Calculated properties

When a film, in (001) orientation, of Au₅Cu₄ (around 7 angstroms thick, outermost gold swapped out for silver) is calculated with HSE06, the electronic DOS in a window of about ±0.2 eV centered on the Fermi energy is 0.195 states/eV per atom. When Al₂AsSb (#122) is calculated with GGA-PBEsol (remark: doubtful), the ⟨ε_∞⟩ is 10.95 and the directionally averaged long-wavelength refractive index is 3.309. When Cd at the Sc position (site 2 of 3) in monoclinic scandium oxide (1 out of 18) is calculated with DD-PBE0, the theoretical largest E_g near the Fermi energy is 4.360 eV, the theoretical gap between the highest occupied and lowest unoccupied levels is 0.799 eV, the total magnetic moment per cell is 1 μB and the maximum local spin moment is 0.311 μB. Experiment gives undoped Sc2O3 (Ia-3) an optical gap of 5.65 eV (polycrystal, Tauc analysis of the UV absorption edge). We ran MACE-MPA-0 (machine-learned potential) on Ru2ZnO6 (P42/mnm) and found that its isotropic shear modulus μ (Hill approximation) is 61.88 GPa, its isotropic Young's modulus in the Voigt–Reuss–Hill (VRH) scheme is 166.6 GPa, its elastic stiffness c11 is 204.9 GPa, its elastic stiffness c12 is 150.8 GPa, its elastic stiffness c13 is 154.2 GPa and its elastic stiffness c33 is 347.5 GPa.